First-principles data

When Fe5Pt3Ni2 (space group P4/mmm) is calculated with PET-OMat-S (machine-learned potential), the shear modulus (Hill average) is 96.76 GPa, the Young's modulus (Hill average) is 246.9 GPa, the elastic constant C11 is 352.7 GPa, the elastic constant C12 is 45.55 GPa, the elastic constant C13 is 144.0 GPa and the elastic constant C33 is 279.3 GPa.
We ran DFT-PBEsol on HgZn7SeTe7 (space group Pm) (+2% uniaxial strain along [001]) and found that its calculated smallest direct gap is 0.354 eV.
When SiO2 (space group P3121) is calculated with DFT (LDA) (remark: without LO-TO splitting), the top optical phonon is 1145 cm⁻¹. Experiment gives it a highest zone-centre phonon of 1157 cm⁻¹ (1.5 K, infrared reflectivity fit).
When fluorite-type PtAl2 (space group Fm-3m) is calculated with revPBE, the volume is 17.8 Å³ per atom. In experiments on it, the volume is 17.20 Å³/atom (diffraction).
We ran Stillinger-Weber (force field) on CdHgZnTe3 (space group P3m1) (-3.6% (0001) biaxial strain, out-of-plane dimension fixed) (remark: without LO-TO splitting) and found that its top optical phonon is 281 cm⁻¹.
When Ni2Ge (space group Pnma) (-3% biaxial strain in the (100) plane) is calculated with PET-OMat-S (machine-learned potential), the volume is 11.9 Å³ per atom.
When TiSiC2 (space group P3m1) is calculated with DFT-PBE, the energy of formation is -0.16 eV per atom.
When Pb2HfRuO6 (space group C2/m) is calculated with TPSS, the calculated band gap is 0.00 eV.
When ordered Ta1.5Nb0.5Se5 (space group Pm) is calculated with MACE-MPA-0 (machine-learned potential), the energy of formation is -0.43 eV per atom.
When GaBN2 (space group P-62m) (P = 2 GPa) is calculated with HSE06@PBE, the calculated band gap is 3.31 eV.
When perovskite NaSbO3 (space group Pnma) (started as Pnma) is calculated with vdW-DF2 (remark: doubtful: it includes the strain energy of another functional's geometry), the energy of formation is -1.39 eV per atom.
We ran rSCAN on LuSbAs (space group C2) and found that its density of states within about 0.4 eV of the Fermi level is 0.242 states/eV per atom.
We ran DFT-PBE on GeTa2C2Sn (space group P3m1) and found that its density of states within about 0.2 eV of the Fermi level is 0.542 states/eV per atom.
When YBi2O4Cl (space group P4/mmm) (+0.75% axial strain in the [001] direction) is calculated with PET-MAD-S 1.6 (machine-learned potential), the volume is 16.8 Å³ per atom. In experiments on unstrained YBi2O4Cl (P4/mmm), the volume is 16.46 Å³/atom (diffraction).
When TiSi3O8 (space group R3m) (+3.38% shear, axes [0001] and [1-100]) is calculated with DFT-PBE (remark: doubtful), the mean electron mass is 4.28 electron masses.
When TaZrTi2N4 (space group C2/m) (with the lattice vectors of HfZrTi2N4) is calculated with r²SCAN+D3(BJ), the density of states within about 0.2 eV of the Fermi level is 0.417 states/eV per atom.